| Formula | Symmetry | Case | Theory | Remark | Result | lab value |
|---|---|---|---|---|---|---|
| L12 AuPd₃ | Pm3̄m | - | DFT-PBE | - | ρ 13.45 g/cm^3; average nearest-neighbor distance 2.825 Å; a-axis length 3.995 Å; mean Au-site bond distance (CN = 12) 2.825 Å | - |
| ordered Ta₀.₅Nb₀.₅Co₂ | P3̄m1 | +1% equibiaxial strain in (0001) | DFT-PBE | - | net magnetization 0.37 μB/atom | - |
| Sc3In2N5 | I4/mmm | +1.5% biaxial strain in the (001) plane | RPBE | - | elastic strain energy 4.764 meV/atom; mean biaxial stress (tension positive) 4.095 GPa | - |
| N₂SnZn | R3m | - | DFT (r2SCAN) | - | E_f 0.03 eV/atom | - |
| monoclinic HfO2 | P21/c | - | GW (G₀W₀@PBE) | - | theoretical lowest direct band-gap energy E_dir 5.586 eV | smallest direct gap 5.61 eV (monoclinic, powder, 300 K, diffuse reflectance) |
| MoSe₂ | - | two-dimensional crystal | RPBE | - | ionisation energy 5.35 eV | - |
| ordered InP₀.₇₅As₀.₂₅ | Amm2 | - | PBE+D3(BJ) | - | lowest optical-branch frequency at the BZ center (negative for an imaginary mode) 45.22 cm^-1 | - |
| O₈SiSnZr₂ | I4̄m2 | (001) in-plane biaxial strain of +2%, no out-of-plane cell relaxation | HSE06@PBE | - | theoretical bandgap 4.96 eV | - |
| CN₈Si₅ | I4̄ | -1.5% strain applied along the [001] axis | DFT-PBEsol | - | a-axis length 6.400 Å; c lattice constant 6.071 Å; ρ 3.532 g/cm^3; average nearest-neighbor distance 1.643 Å; minimum first-shell distance around C 1.526 Å; longest center-to-vertex distance in the C coordination polyhedron 1.526 Å | - |
| CuPt-type In₀.₅Ga₀.₅As | - | -1% equibiaxial strain in (0001) | DFT-PBE | - | out-of-plane strain normal to (0001) 0.495 % | - |
| Pb2HfZrO6 | P4/mmm | - | DFT (r2SCAN) | - | theoretical lowest direct band-gap energy E_dir 2.914 eV | - |
| Al₂NP | P4̄m2 | - | DFT (r2SCAN) | - | polycrystalline shear wave velocity 5.074 km/s; ΘD (elastic) 686.8 K | - |
| GeSi₂ | C2/m | - | DFT-PBEsol | - | theoretical bandgap 0.35 eV | - |
| Br₂HNaZn | Pmmm | P = 10 GPa | MACE-MPA-0 (machine-learned potential) | - | average volume per atom 16.8 Å³/atom | - |
| BN | P6₃/mmc | optimized from the NiAs prototype | vdW-DF-cx | doubtful: it includes the strain energy of another functional's geometry | E_f 0.34 eV/atom | BN (phase not stated): formation enthalpy -59.97 kcal/mol (298 K, crystalline, fluorine bomb calorimetry) |
| AlAs₂Ga₂P | Cm | - | DFT-PBEsol | - | average volume per atom 21.9 Å³/atom | - |
| ZrSiO4 | P2/c | - | MACE-MPA-0 (machine-learned potential) | - | average volume per atom 11.6 Å³/atom | ZrSiO4 (I41/amd): volume 10.91 Å³/atom (diffraction) |
| O₆PbSr₂Ti | I4/m | - | DFT (r2SCAN) | doubtful | orientationally averaged effective hole mass (harmonic average) 2.335 m_0 | - |
| InCuO | C2/c | - | DFT (r2SCAN) | - | average volume per atom 18.1 Å³/atom | - |
| Al₂AsGa₂P₃ | Fmm2 | - | GFN1-xTB (tight binding) | - | average volume per atom 22.0 Å³/atom | - |
| Pb2SSe | Amm2 | - | r²SCAN+rVV10 | - | orientationally averaged effective hole mass (harmonic average) 0.237 m_0 | - |
| HfN₃Nb₂ | P2/m | - | AM05 | - | density of electronic states g(E) within roughly 0.4 eV on either side of the Fermi level 0.406 states/eV per atom | - |
| SiC | P63/mmc | - | rev-vdW-DF2 | - | average volume per atom 8.5 Å³/atom | SiC (51-layer polytype, R3m): volume 10.34 Å³/atom (diffraction) |
| Ba₂CaH₈Sn | P4mm | - | PBE+D3 | doubtful: it includes the strain energy of another functional's geometry | E_f -0.33 eV/atom | - |